Computed values

According to DFT (LDA), Mn2Co4GeSb [#166] (biaxial ε∥ = -2%, (0001) plane) has a net magnetic moment of 1.22 μB per atom. According to DFT-r2SCAN, Mn3Ga [Pm-3n] (-0.5% uniaxial strain along [111]) has a net magnetic moment of 2.89 μB per atom. In experiments on unstrained Mn3Ga (D0_22, I4/mmm), the saturation moment per atom is 0.1 μB. At the DFT-PBE level, FePtNi [#156] (biaxial ε∥ = -1.5%, (0001) plane) shows a net magnetic moment of 1.23 μB per atom. At the revTPSS level, hexagonal FeSe (biaxial ε∥ = +0.75%, (0001) plane) shows a net magnetic moment of 1.26 μB per atom. At the DFT-r2SCAN level, beta-FeB [#62] shows a net magnetic moment of 0.96 μB per atom. As measured, it has a saturation moment per atom of 0.55 μB (beta-FeB type, 4 K, magnetometry). At the AM05 level, TaNbCo4 [R-3m] (+4.5% biaxial strain in the (0001) plane) shows a net magnetic moment of 0.27 μB per atom. At the DFT-PBE level, PdNiAg2 [#47] (in the ferromagnetic phase) shows a net magnetic moment of 0.13 μB per atom. At the WC level, MnCr2O4 [#109] shows a net magnetic moment of 0.00 μB per atom. When MnCr2O4 (spinel, Fd-3m) is measured, the saturation moment per atom is 0.166 μB (0 K). According to DFT-PBE, ScFe12B6 [#166] has a net magnetic moment of 1.00 μB per atom. At the PBE+U level, RbCuNiF6 [#15] shows a net magnetic moment of 0.00 μB per atom. At the DFT-PBE level, CeSi [#62] (ε_[010] = -3%, uniaxial) shows a net magnetic moment of 0.39 μB per atom. When unstrained CeSi (orthorhombic FeB-type, Pnma) is measured, the saturation moment per atom is 0.875 μB (single crystal). At the DFT (LDA) level, TiBrCl [F-43m] shows a net magnetic moment of 0.67 μB per atom.